Computed values

According to HSE06, MnNi3Se6 [R-3] (remark: doubtful) has a largest atomic spin magnetic moment of 3.711 μ_B. At the PBEsol+SOC level, Cu2RuBr6 [R-3] shows a largest atomic spin magnetic moment of 0.741 μ_B and a maximum absolute local orbital moment of 0.112 μ_B. According to HSE06, the (001) surface of HfVO4 [P21/c] (14.6 Å film) has a largest atomic spin magnetic moment of 1.644 μ_B. At the r2SCAN level, inverse spinel Co2TiO4 [Imma] (remark: not the ground state) shows a largest atomic spin magnetic moment of 2.632 μ_B. As measured, Co2TiO4 (alloy, Fd-3m) has an ordered moment of 2.11 μB (for Co, 1.6 K, neutron powder diffraction). At the PBEsol level, LiCaUF8 [I-4] shows a largest atomic spin magnetic moment of 0.855 μ_B. At the r²SCAN+rVV10 level, the (110) surface of Rb2Ni3S4 [Fmmm] (7.5 Å film) shows a largest atomic spin magnetic moment of 0.680 μ_B. According to r2SCAN, Ba2CaCr2O6 [I4/mmm] has a largest atomic spin magnetic moment of 2.453 μ_B. According to HISS, the (11-20) face of NaSmTe2 [R-3m] (slab thickness = 4.5 Å) has a largest atomic spin magnetic moment of 5.106 μ_B. According to r²SCAN-L, NaPrO2 [I41/amd] has a largest atomic spin magnetic moment of 1.902 μ_B. At the r²SCAN+D4 level, CuAsF5 [C2/c] (remark: not the ground state) shows a largest atomic spin magnetic moment of 0.788 μ_B. According to TASK, CoGeO3 [C2/c] has a largest atomic spin magnetic moment of 2.734 μ_B. In the lab, CoGeO3 (C2/c) shows an ordered moment of 2.86 μB (single crystal, for Co, 3 K, single-crystal neutron diffraction). At the PBEsol level, calcite-type FeBO3 [R-3c] shows a largest atomic spin magnetic moment of 3.804 μ_B. In the lab, FeBO3 (R-3c) shows an ordered moment of 4.7 μB (for Fe, 77 K). At the r²SCAN+D3(BJ) level, MgMoF6 [C2/m] shows a largest atomic spin magnetic moment of 1.261 μ_B. According to r2SCAN, the (100) face of Gd2CuO4 [I4/mmm] (slab thickness = 3.9 Å) has a largest atomic spin magnetic moment of 6.784 μ_B. According to PBEsol, CaTiF5 [C2/c] has a largest atomic spin magnetic moment of 0.730 μ_B. According to r²SCAN+D3(BJ)-ATM, Y substituting for Ta in Ba2BiTaO6 [R-3] (1 in 4) has a largest atomic spin magnetic moment of 0.188 μ_B. At the PBEsol+U level, LiCrSe2 [R-3m] shows a largest atomic spin magnetic moment of 3.277 μ_B. According to r²SCAN+rVV10, the (110) face of BaCuMnSe3 [Cmcm] (slab thickness = 3.8 Å) has a largest atomic spin magnetic moment of 4.103 μ_B. At the LDA level, a nanosheet of V2CdBr6 [C2/m] (2L) (remark: not the ground state) shows a largest atomic spin magnetic moment of 2.594 μ_B. At the r2SCAN level, the (001) face of NaFeGe2O6 [C2/c] (slab thickness = 7.9 Å) (remark: not the ground state) shows a largest atomic spin magnetic moment of 4.036 μ_B. According to r²SCAN+rVV10, the (11-20) face of NiCuF6 [R-3] (slab thickness = 9.7 Å) has a largest atomic spin magnetic moment of 2.075 μ_B. According to r2SCAN, MoBr4 [C2/m] has a largest atomic spin magnetic moment of 0.826 μ_B. According to HISS, the (100) surface of ZrTiSn [I4/mmm] (4.0 Å film) (remark: doubtful) has a largest atomic spin magnetic moment of 1.392 μ_B. At the LDA level, MoPO5 [P4/n] shows a largest atomic spin magnetic moment of 0.657 μ_B. At the HSE06 level, a neutral vacant Cl site in KLiCu2Cl4 [I222] (cell size N_atoms = 32) (remark: doubtful: the result may have an error that comes from the set-up or the analysis) shows a largest atomic spin magnetic moment of 0.127 μ_B. At the PBEsol level, the (110) face of VAlO3 [P21/m] (slab thickness = 10.4 Å) (remark: not the ground state) shows a largest atomic spin magnetic moment of 1.698 μ_B. At the BEEF-vdW level, a neutral Zn vacancy in SrZn2F6 [C2/m] (36-atom cell) shows a largest atomic spin magnetic moment of 0.224 μ_B. At the HSE06 level, GdCoBC [Cc] shows a largest atomic spin magnetic moment of 7.024 μ_B. According to r²SCAN+D3(BJ), K4IrO4 [C2/m] has a largest atomic spin magnetic moment of 1.357 μ_B. According to HISS, a Fe-on-Ni substitution in Ir2CoNi [I4/mmm] (1-in-8 replacement) has a largest atomic spin magnetic moment of 3.546 μ_B. At the BEEF-vdW level, the (10-10) face of Tl2MnGeCl6 [R-3] (slab thickness = 8.3 Å) (remark: not the ground state) shows a largest atomic spin magnetic moment of 4.363 μ_B. According to PBEsol, Bi substituting for Zn in KZnB3O6 [P-1] (1 in 4) (remark: doubtful: two programs disagree under PBEsol) has a largest atomic spin magnetic moment of 0.179 μ_B.